Simulation summary

With PBEsol, we obtain for VWGe4 [P4/mmm] a volume of 14.6 Å^3/atom. With PBEsol, we obtain for 4H-zinc(II) sulfide a volume of 19.2 Å^3/atom. Measurements on it find a volume of 19.81 Å³/atom (4-layer polytype, diffraction). Calculations on InGaN2 [R-3m] (+1% uniaxial strain along [0001]) with GFN1-xTB (tight binding) yield a volume of 12.6 Å^3/atom. With PET-OMAD-S (machine-learned potential), we obtain for rhombohedral sodium azide (+2% uniaxial strain along [0001]) a volume of 14.6 Å^3/atom.